DFT results

compound & symmetry & case & functional & remark & volume [Å³ per atom] & expt. \\
\hline
YCo4Ga & F-43m, #216 & - & DFT (LDA) & doubtful & 12.6 & - \\
TaPd6Sb & P4/mmm, #123 & - & r²SCAN+SOC & - & 15.8 & - \\
TaS2H & R3m, #160 & - & r²SCAN+D3(BJ) & - & 15.0 & - \\
Al2ZnSnN4 & Pm, #6 & - & DFT (PBEsol) & - & 11.9 & - \\
CdZnGeSe4 & I-4, #82 & under uniaxial strain of +2.4% in the [100] direction & DFT (PBEsol) & - & 24.8 & - \\
Pb2ZnO2Br2 & C2/m & - & DFT (LDA) & - & 20.1 & - \\
MgAuAs & P63mc, #186 & - & PET-MAD-S 1.6 (machine-learned potential) & - & 19.4 & - \\
Lu3O4Br & P4/mmm, #123 & - & MACE-MPA-0 (machine-learned potential) & - & 16.0 & - \\
MgZrIrTl & F-43m, #216 & - & DFT (PBEsol) & - & 18.0 & - \\
Sc2InAlGa2N6 & Pm, #6 & - & r²SCAN+D3(BJ)-ATM & - & 10.3 & - \\
L10 NiFe & - & under uniaxial strain of -1.5% in the [100] direction & TPSS & - & 10.9 & unstrained NiFe (P4/mmm): volume = 11.49 Å³/atom (diffraction) \\
beta-MoB & Cmcm & - & rev-vdW-DF2 & - & 10.4 & MoB (I41/amd): volume = 10.23 Å³/atom (diffraction) \\
MoPAs & Cmc21, #36 & -1.5% biaxial strain parallel to (001) & DFT (r2SCAN) & - & 15.5 & - \\
ZnSc2SeTe3 & P1, #1 & - & DFT (PBEsol) & - & 31.7 & - \\
Pd3Zn2Al & Cmmm, #65 & - & vdW-DF-C09 & - & 13.9 & - \\
Mo3Pb & Pm-3n, #223 & - & hybrid DFT (HSE06) & - & 16.8 & - \\
Ti2PdN & P63/mmc, #194 & - & DFT (r2SCAN) & - & 12.7 & - \\
ScGaN2 & R-3m, #166 & under uniaxial strain of +2.4% in the [11-20] direction & SCAN+rVV10 & - & 10.5 & - \\
MgIn2SnS4 & I-42m & - & hybrid DFT (HSE06) & - & 25.3 & - \\
chalcopyrite copper gallium sulfide & - & -1.5% biaxial strain parallel to (001) & PET-MAD-S 1.6 (machine-learned potential) & - & 18.4 & unstrained CuGaS2 (I-42d): volume = 18.72 Å³/atom (diffraction) \\
ZrTi3Cu4 & P4mm, #99 & - & PET-MAD-S 1.6 (machine-learned potential) & - & 15.0 & - \\
Au2Al2Se3S & Pm, #6 & - & rVV10 & - & 25.4 & - \\
Li2TlPO4 & I-42m, #121 & under uniaxial strain of -0.5% in the [100] direction & DFT (r2SCAN) & - & 12.5 & - \\
YIn2Sc3O6 & C2/m, #12 & - & HISS & - & 15.5 & - \\
MgHgIn2F10 & P-1, #2 & - & DFT (PBEsol) & - & 14.5 & - \\
SnGe3 & P3m1, #156 & - & DFT (PBEsol) & - & 25.6 & - \\
RbNaIn2Si2 & P4mm, #99 & - & DFT (r2SCAN) & - & 28.7 & - \\
cubic sodium antimonide & - & - & DFT (PBEsol) & - & 25.9 & Na3Sb (P63/mmc): volume = 29.48 Å³/atom (diffraction) \\
AuMg2GaO4 & I-42m, #121 & - & DFT (PBEsol) & - & 12.7 & - \\
La2Rh & R-3m, #166 & - & PET-OMat-S (machine-learned potential) & - & 32.6 & - \\
ScHf2Ir3 & P4/mmm, #123 & - & HISS & - & 17.0 & - \\
Mg6IrRh2 & P-3m1, #164 & - & LAK & - & 16.8 & - \\